1. CaNiO3 (R-3c, no. 167): HSE calculated minimum vertical gap between the valence and conduction bands 0.58 eV
2. Bi2Ge3Te6 (R3m, no. 160): HSE calculated minimum vertical gap between the valence and conduction bands 0.53 eV [experiment: Bi2Ge3Te6 (R-3m): band gap = 0.24 eV (0 K, intrinsic conductivity against temperature)]
3. NaErCl4 (P2/c, no. 13): HSE (remark: 4f levels left out) calculated minimum vertical gap between the valence and conduction bands 6.43 eV
4. RbMn3CrO8 (Cm, no. 8): HSE calculated minimum vertical gap between the valence and conduction bands 2.07 eV
5. ICl7 (P1, no. 1): rVV10 calculated minimum vertical gap between the valence and conduction bands 1.37 eV
6. disilver sulfide (Cmcm, no. 63): r²SCAN calculated minimum vertical gap between the valence and conduction bands 1.61 eV [experiment: Ag2S (P21/c): band gap = 1.14 eV]
7. potassium orthotungstate (C2/m, no. 12): HSE calculated minimum vertical gap between the valence and conduction bands 6.40 eV
8. Rb3VO(CO3)(O2)2 (Cm): HSE calculated minimum vertical gap between the valence and conduction bands 4.23 eV
9. YAgS2 (I4_1md, no. 109): HSE calculated minimum vertical gap between the valence and conduction bands 3.24 eV
10. NiIrO3 (P-1, no. 2): r²SCAN calculated minimum vertical gap between the valence and conduction bands 0.26 eV
11. Cs2Rb3NaSe3 (Amm2, no. 38): HSE calculated minimum vertical gap between the valence and conduction bands 2.61 eV
12. CuCdPS4 (Pna2_1, no. 33): HSE calculated minimum vertical gap between the valence and conduction bands 2.62 eV
13. NiU3O10 (P-1, no. 2): r2SCAN+U calculated minimum vertical gap between the valence and conduction bands 1.91 eV
14. CsAg3S2 (P6_3/mmc, no. 194): HSEsol calculated minimum vertical gap between the valence and conduction bands 2.60 eV, mass per unit volume 4.33 g/cm³, energy relative to competing phases 20 meV atom⁻¹
15. Ag3F8 (P-1, no. 2): HSE calculated minimum vertical gap between the valence and conduction bands 2.53 eV, mass per unit volume 4.31 g/cm³
16. Sr3ICl5 (R3m, no. 160): HSE06+D3 calculated minimum vertical gap between the valence and conduction bands 5.70 eV, mass per unit volume 3.46 g/cm³
17. 8H-Ba2CrTaO6: r2SCAN+U calculated minimum vertical gap between the valence and conduction bands 2.76 eV
18. ScAsO3 (R-3, no. 148): HSE calculated minimum vertical gap between the valence and conduction bands 4.76 eV
19. lithium calcium aluminium fluoride (LiCAF): GGA-PBE calculated minimum vertical gap between the valence and conduction bands 7.70 eV [experiment: band gap = 12.65 eV (single crystal, synchrotron VUV reflection and luminescence excitation spectra)]
20. KPbCl5 (I4mm, no. 107): HSE calculated minimum vertical gap between the valence and conduction bands 2.41 eV
21. potassium pyrosulphate (C2, no. 5): HSE calculated minimum vertical gap between the valence and conduction bands 7.22 eV
22. CsGaO2 (Fd-3m, no. 227): HSE calculated minimum vertical gap between the valence and conduction bands 4.78 eV, mass per unit volume 5.21 g/cm³, energy relative to competing phases 51 meV atom⁻¹
23. (HNO3)2(Cl2) (P2_1/c, no. 14): r2SCAN+D4 calculated minimum vertical gap between the valence and conduction bands 3.18 eV
24. Mg2BiI (P-3m1, no. 164): HSE calculated minimum vertical gap between the valence and conduction bands 1.38 eV